Calculated properties

Q: What does GFN1-xTB (tight binding) give for In7P5As2 in I-4m2?
A: The lowest zone-center optical phonon frequency (negative if imaginary) is 28.42 1/cm.

Q: What does DFT-PBEsol give for Sc2AsTe in R-3m?
A: The calculated band gap E_g is 0.00 eV.

Task: estimate the OFR2 result for MnFeGe in P63/mmc (under 9 GPa pressure).
Answer: magnetization M 0.91 μB/atom

Task: estimate the AM05 result for Mn2Rh3Sb in P-3m1 ((0001) plane strained biaxially by +3%, remaining dimensions unchanged).
Answer: near-Fermi-level density of states (DOS, window half-width ≈ 0.2 eV) 0.597 states/eV per atom, spin polarization around the Fermi energy -0.26 % and largest on-site spin moment 3.786 μ_B

Q: What does DFT-PBEsol give for K2TeBr4I2 in C2/m (biaxial ε_∥ = -3%, (010) plane)?
A: The hole eff. mass (directional harmonic avg.) is 0.846 m0, the strain energy is 4.490 meV per atom and the average in-plane stress (tensile positive) is -0.645 GPa.

Task: estimate the SevenNet-0 (machine-learned potential) result for monoclinic Nb12WO33 (biaxial ε_∥ = +1%, (100) plane).
Answer: mean atomic volume 14.7 Å3/atom

Q: What does PET-MAD-S 1.6 (machine-learned potential) give for Sr3Cu2Sn2 in Immm?
A: The compression modulus is 38 GPa.

Task: estimate the rev-vdW-DF2 result for Zr2SnSSe5 in Cm.
Answer: mean atomic volume 25.4 Å3/atom

Q: What does DFT (LDA) give for Ag2Sn5 in C2/m?
A: The near-Fermi-level density of states (DOS, window half-width ≈ 0.2 eV) is 0.439 states/eV per atom.

Task: estimate the DFT-PBEsol result for ZrSi4C5 in R3m.
Answer: mean atomic volume 11.4 Å3/atom

Q: What does PET-MAD-S 1.6 (machine-learned potential) give for tetragonal strontium hafnate in I4/mcm (uniaxial [110] strain of +1.5%)?
A: The strain energy is 2.541 meV per atom and the tension-positive uniaxial stress is 3.949 GPa.

Task: estimate the DFT-r2SCAN result for GdY3Cu2O8 in Amm2 (uniaxial [010] strain of -1%).
Answer: magnetization M 0.50 μB/atom

Task: estimate the PBEsol+DMFT result for Pd3NiSn2Sb6 in R-3 (biaxial ε_∥ = +0.5%, (10-10) plane).
Answer: largest long-lived d-shell local moment in the paramagnetic state 0.023 μ_B, max. d-shell μ_inst 0.996 μ_B and quasi-particle mass in units of the bare band mass 1.018

Measurements on unstrained SiS2 (Ibam) find a volume of 24.96 Å³/atom (diffraction).
Q: What does HSE06+D3 give for orthorhombic silicon disulfide (biaxial ε_∥ = -1.5%, (010) plane)?
A: The mean atomic volume is 25.6 Å3/atom.

Task: estimate the PET-MAD-S 1.6 (machine-learned potential) result for TiVRh in P2/c.
Answer: mean atomic volume 14.4 Å3/atom

Q: What does DFT-PBEsol give for VMnIrNi in Pmmm (remark: doubtful)?
A: The density ρ is 12.32 g cm⁻³, the mean nearest-neighbor separation is 2.559 Å, the a is 3.581 Å, the unit-cell parameter b is 3.656 Å, the length of lattice vector c is 3.674 Å and the average nearest-neighbor distance at the 12-coordinate Ni site is 2.572 Å.

Q: What does DFT-HSE06 give for half-Heusler TiPtGe in F-43m (+3.6% shear strain between [001] and [110])?
A: The mean nearest-neighbor separation is 2.543 Å, the smallest first-neighbour distance of platinum is 2.542 Å and the longest Pt bond length in the first coordination shell is 2.594 Å.

Q: What does DFT-r2SCAN give for Nb2CoIr in Pmn21 (biaxial ε_∥ = -3%, (010) plane)?
A: The mean atomic volume is 15.6 Å3/atom.

Q: What does DFT-r2SCAN give for CrCd3Te4 in P-43m (on the lattice of CrCu3Te4)?
A: The magnetization M is 0.50 μB/atom.

Q: What does DFT-HSE06 give for Cd4HgTe2Se3 in Cm (-1.5% biaxial strain in the (100) plane)?
A: The calculated band gap E_g is 0.57 eV.

Task: estimate the DFT-PBEsol result for Ge2Cd2S3Te in Cm.
Answer: average nearest-neighbor distance at the 6-coordinate Cd site 2.818 Å

Task: estimate the DFT-r2SCAN result for Ti4RuAu in P4/mmm (uniaxial [001] strain of +1.2%).
Answer: mean atomic volume 16.2 Å3/atom

Q: What does mBEEF give for YPt2B2C (yttrium platinum borocarbide) in I4/mmm (uniaxial [001] strain of -1%)?
A: The near-Fermi-level density of states (DOS, window half-width ≈ 0.2 eV) is 0.319 states/eV per atom.

Task: estimate the DFT (LDA) result for In2Ga2PSb3 in P3m1 (under 6 GPa pressure).
Answer: mean atomic volume 26.3 Å3/atom